First-principles data

orthorhombic TaMoO₄(100) in Cmmm, 13.9 Å film | HSE06 hybrid DFT | theoretical band gap: 0.00 eV
tetragonal V₄N₃(100) in I4/mmm, 8.1 Å film | r2SCAN meta-GGA | density of states within about 0.2 eV of the Fermi level: 0.657 states/eV per atom
gamma-molybdenum monocarbide in P-6m2, Sn_Mo defect, 1 in 18 | DFT (PBEsol) | density of states within about 0.4 eV of the Fermi level: 0.294 states/eV per atom
half-Heusler MnPtSn in F-43m | r2SCAN meta-GGA | volume: 19.9 Å³/atom; vs experiment: volume = 20.48 Å³/atom (diffraction)
tetragonal Hf₂MoSi₂ in P4/mbm | MACE-MPA-0 (machine-learned potential) | bulk modulus: 177 GPa
monoclinic KAg₃Te₂(100) in C2/m, 15.7 Å film | PBEsol+D3 (remark: doubtful: it includes the strain energy of another functional's geometry) | surface energy: 0.70 J/m2
MnIr₅, thin (010)-oriented layer, about 11 Å thick, with Pt for the outermost Ir | BEEF-vdW | work function: 5.46 eV
tetragonal ScZr₂Ni₂(100) in P4/mbm, 3.6 Å film | r2SCAN meta-GGA | surface energy: 1.90 J/m2